DFT (r2SCAN) run on Li2ZnSiS2Te2 [C2] finished: atomic volume = 23.4 Å³ per atom
DFT (r2SCAN) run on monoclinic ordered Cs0.5Rb0.5HS [Pm] (remark: without LO-TO splitting) finished: highest Γ-point phonon frequency = 2661 1/cm
DFT-PBEsol run on rhombohedral ordered Ga0.8Al0.2N [R3m] finished: electron band mass = 0.18 mₑ
hybrid DFT (HSE06) run on orthorhombic TaNb2Co6Ga3 [Immm] finished: ΔH_f = -0.43 eV/atom
DFT (LDA) run on monoclinic TaPt2Se5Te [Cm] finished: D(E) averaged from about 0.4 eV below to about 0.4 eV above E_F = 0.334 states/eV per atom
vdW-DF3-opt1 run on hexagonal RbCdP [P63/mmc] (remark: without LO-TO splitting) finished: highest Γ-point phonon frequency = 269 1/cm
r²SCAN+D3(BJ)-ATM run on rhombohedral ordered Mg0.25Cd0.75Se0.75S0.25 [R3m] finished: direction-averaged hole mass m_h (harmonic mean) = 0.364 mₑ, highest Gamma-point phonon wavenumber of the calculated cell = 324.2 1/cm, mixing enthalpy with respect to P-43m MgCd3S4 and P-43m MgCd3Se4 = 4.089 meV atom⁻¹
DFT (r2SCAN) run on rhombohedral ordered In0.25Ga0.75As0.5Sb0.5 [R3m], biaxial ε_∥ = +1.5%, (11-20) plane finished: minimum optical phonon frequency ω_min at the Γ point (imaginary modes negative) = 33.97 1/cm
PET-OMAD-S (machine-learned potential) run on β-lutetium pyrosilicate finished: atomic volume = 12.7 Å³ per atom; vs expt.: volume 12.51 Å³/atom (293 K, diffraction)
rev-vdW-DF2 run on monoclinic ordered CaGe2As0.5P1.5 [Pm] finished: atomic volume = 21.9 Å³ per atom
DFT-PBEsol run on inverse perovskite Sr3SnO finished: highest Gamma-point phonon wavenumber of the calculated cell = 250.4 1/cm
DFT (r2SCAN) run on RbKCsRhH6 [P3m1] finished: ΔH_f = -0.37 eV/atom
hybrid DFT (HSE06) run on trigonal CuPd2In3 [P-3m1] finished: ΔH_f = -0.49 eV/atom
DFT (r2SCAN) run on PdNi2Ga [P4/mmm], -0.8% biaxial strain in the (110) plane finished: minimum optical phonon frequency ω_min at the Γ point (imaginary modes negative) = 129.4 1/cm
DFT (r2SCAN) run on Mg2SnGeN4 [Pmn21] finished: minimum optical phonon frequency ω_min at the Γ point (imaginary modes negative) = 107.5 1/cm, direction-averaged optical dielectric constant = 5.123, orientationally averaged refractive index in the long-wavelength limit = 2.263
PET-MAD-S 1.6 (machine-learned potential) run on monoclinic ordered Ta0.25Nb0.75Pd2 [C2/m] finished: bulk modulus = 190 GPa
DFT-PBEsol run on tetragonal GaO (gallium monoxide) [I4/mmm] finished: calculated bandgap = 1.53 eV
optB86b-vdW run on orthorhombic TiVGe [Ima2] finished: D(E) averaged from about 0.2 eV below to about 0.2 eV above E_F = 0.854 states/eV per atom
DFT (LDA) run on triclinic ordered SnSi0.25Ge0.75Se3 [P1] (remark: doubtful: it includes the strain energy of another functional's geometry) finished: ΔH_f = -0.31 eV/atom
DFT (r2SCAN) run on tetragonal LaScPd2 [P4/mmm] finished: D(E) averaged from about 0.2 eV below to about 0.2 eV above E_F = 0.890 states/eV per atom, ⟨v_F⟩ = 4.369 10⁵ m/s, directionally averaged bare plasma frequency = 5.302 eV, in-plane Drude plasma frequency = 5.589 eV, Drude plasma energy ħω_p along the c axis = 4.676 eV, (ρλ)_avg over directions = 8.858 10⁻¹⁶ Ω m²
MACE-MPA-0 (machine-learned potential) run on tetragonal Zr4Cu [I4/mmm] finished: ΔH_f = -0.07 eV/atom
OFR2 run on TaWMo4 [Cmmm] finished: atomic volume = 15.8 Å³ per atom
DFT (r2SCAN) run on monoclinic Na2Ga2OSe3 [C2] finished: cell parameter a = 10.43 Å, lattice parameter b = 6.385 Å, c-axis lattice parameter = 6.149 Å, mass per unit volume = 4.082 g cm⁻³, mean nearest-neighbour distance = 2.199 Å, β (conventional cell) = 119.5 deg
HSE03 run on tetragonal WTiSi4 [P4/nmm] finished: D(E) averaged from about 0.4 eV below to about 0.4 eV above E_F = 0.295 states/eV per atom